| Crystal | Symmetry | Case | Functional | Remark | Result | experimental value |
|---|---|---|---|---|---|---|
| Al3NbTi2 | P-3m1, No. 164 | - | r²SCAN | - | V/N 16.3 A^3/atom | - |
| InGaZnO4 (IGZO) | R3m, No. 160 | uniaxial [11-20] strain of -3% | r²SCAN | - | cell parameter a 3.318 Å; cell length c 25.97 Å; density 6.459 g cm⁻³; mean nearest-neighbour (NN) spacing 1.975 Å; minimum first-shell distance around O 1.891 Å; maximum first-shell O–neighbour separation r_max 2.206 Å | InGaZnO4 (R-3m): density 6.1 g/cm³ (single crystal, epitaxial film, X-ray reflectivity) |
| HfZnN2 | I4_1/amd, No. 141 | - | r²SCAN | - | density 10.01 g cm⁻³; mean nearest-neighbour (NN) spacing 2.179 Å; cell parameter a 4.342 Å; cell length c 9.576 Å; avg. NN distance at the Zn site (6 neighbors) 2.315 Å | - |
| BaCa2Zn | P4/mmm | - | GGA-PBEsol | - | ΔHf -0.07 eV per atom | - |
| BaSr3Sn2Te6 | Cm | - | r²SCAN | - | aggregate compressional wave velocity VP 3.433 km s⁻¹; shear sound speed (polycrystalline) 1.998 km s⁻¹; Debye temperature from elastic constants 197.5 K | - |
| In3BN2P2 | P-4m2, No. 115 | - | r²SCAN | without LO-TO splitting | highest optical phonon frequency at Γ 645 1/cm | - |
| Ta2C (tantalum hemicarbide) | P-31m, No. 162 | - | r²SCAN | - | ΔHf -0.67 eV per atom | Ta2C (α, hexagonal, P-3m1): formation enthalpy -197.6 kJ/mol (298 K) |
| Ge5C3 | Cm, No. 8 | - | r²SCAN | - | lowest optical-branch frequency at the BZ center (negative for an imaginary mode) 83.54 1/cm | - |
| NbRuCu2 | P4/mmm | - | PET-MAD-S 1.6 (machine-learned potential) | - | ΔHf -0.01 eV per atom | - |
| Zr6CSb | R-3, No. 148 | - | MACE-MPA-0 (machine-learned potential) | - | lowest optical-branch frequency at the BZ center (negative for an imaginary mode) 56.66 1/cm | - |
| Ta5Fe | Cmmm | - | GGA-PBEsol | - | compression modulus 219 GPa | - |
| Ba2V3O9 | P21 | +0.5% biaxial strain in the (001) plane | r2SCAN+rVV10 | - | theoretical electronic band gap 0.85 eV | - |
| HgPt4 | R-3m, No. 166 | - | GGA-PBEsol | - | ΔHf 0.05 eV per atom | - |
| Ba6Sr2MgCa3 | Imm2 | +1.5% uniaxial strain along [100], other dimensions held | PET-MAD-S 1.6 (machine-learned potential) | without LO-TO splitting | highest optical phonon frequency at Γ 124 1/cm | - |
| CoFrF6 | R-3, No. 148 | at the lattice parameters of FrRhF6 | GGA-PBEsol | - | magnetic moment 0.25 μ_B/atom | - |
| BSe (boron monoselenide) | R-3m, No. 166 | - | rev-vdW-DF2 | without LO-TO splitting | highest optical phonon frequency at Γ 1028 1/cm | - |
| YNi4Sn | Cmmm | - | r²SCAN | - | DOS within ~0.4 eV of EF 0.767 states/eV per atom | - |
| ZnHgCd2S4 | Pmm2, No. 25 | - | HSE | - | ΔHf -0.69 eV per atom | - |
| RhPtMo6 | Pm-3, No. 200 | - | PET-OMAD-S (machine-learned potential) | without LO-TO splitting | highest optical phonon frequency at Γ 249 1/cm | - |
| MoRu3Al2 | Cmmm | - | PET-OMat-S (machine-learned potential) | - | V/N 14.1 A^3/atom | - |
| SrGeS2 | Pm, No. 6 | - | GGA-PBEsol | - | lowest optical-branch frequency at the BZ center (negative for an imaginary mode) 89.14 1/cm | - |
| Mg4TeSe3 | P6_3mc, No. 186 | - | PBEsol+D3 | doubtful: it includes the strain energy of another functional's geometry | formation energy referenced to the P63mc phases of MgTe and MgSe 8.045 meV atom⁻¹ | - |
| VYSe4 | I4_1/amd, No. 141 | - | r²SCAN | - | theoretical lowest direct band-gap energy E_dir 0.654 eV | - |
| Pt2TiSe5Te | Cm, No. 8 | at 6 gigapascals | rVV10 | - | theoretical electronic band gap 0.00 eV | - |
| Pt2LuSi2 | I4/mmm, No. 139 | - | GGA-PBEsol | - | V/N 16.5 A^3/atom | volume 16.67 Å³/atom (diffraction) |
| Al2B3N5 | I-4m2, No. 119 | at 8 gigapascals | r2SCAN+D4 | - | lowest optical-branch frequency at the BZ center (negative for an imaginary mode) 219.8 1/cm; average high-frequency dielectric constant 4.489; long-wavelength index of refraction (isotropic average) 2.119; extraordinary minus ordinary refractive index -0.015 | - |
| RuLaBa2O6 | P-1, No. 2 | -0.5% (100) biaxial strain | TASK | not the ground state | magnetic moment 0.30 μ_B/atom | - |
| In2Ga3P3Se3 | Pmm2 | - | r²SCAN | - | V/N 24.3 A^3/atom | - |
| Mn2PtB2 | Cmmm | - | r²SCAN | - | ΔHf -0.44 eV per atom | - |
| cubic Li3Bi | Fm-3m | - | ωB97X | - | theoretical electronic band gap 4.12 eV | band gap 0.7 eV (thermal gap) |
| In2CdY | C2/m, No. 12 | - | r2SCAN+D3(BJ)-ATM | - | V/N 23.6 A^3/atom | - |
| 1T-HfSe2 | P-3m1 | at 3 GPa | PET-OMat-S+D3(BJ) (machine-learned potential) | - | lowest optical-branch frequency at the BZ center (negative for an imaginary mode) 99.67 1/cm | - |